Calculated properties

formula & space group & observed & theory & remark & magnetization M [Bohr magnetons per atom] \\
\hline
TiRh & P4/mmm & - & HSEsol & in its own antiferromagnetic order & 0.0 \\
Cd2Re2O7 & Fd-3m & - & r2SCAN+D4 & in its own antiferromagnetic order & 0.0 \\
spinel Fe$_{2}$GeO$_{4}$ & - & - & DFT (PBEsol) & in its own antiferromagnetic order & 0.0 \\
CsCl-type CoHf & - & - & DFT (PBEsol) & - & 0.1 \\
double perovskite Ba$_{2}$EuO$_{6}$Sb & - & - & DFT (r2SCAN) & - & 0.6 \\
Sc$_{5}$Sn$_{3}$ & P6$_{3}$/mcm & - & r2SCAN+D4 & - & 0.0 \\
Au$_{2}$V & Cmcm & - & DFT (r2SCAN) & in its own antiferromagnetic order & 0.0 \\
lacunar spinel GaMo$_{4}$S$_{8}$ & F$\bar{4}$3m & - & vdW-DF-cx & - & 0.1 \\
A15 Cr$_{3}$Si & - & - & vdW-DF-cx & - & 0.0 \\
ZnCr2Se4 & Fd-3m & saturation moment per atom = 0.8571 μB (spinel, 2 K, magnetisation) & vdW-DF3-opt2 & - & 0.9 \\
NbSe$_{3}$ & P2$_{1}$/m & - & MS2 & - & 0.0 \\
GaNi$_{2}$V & Fm$\bar{3}$m & - & rev-vdW-DF2 & - & 0.0 \\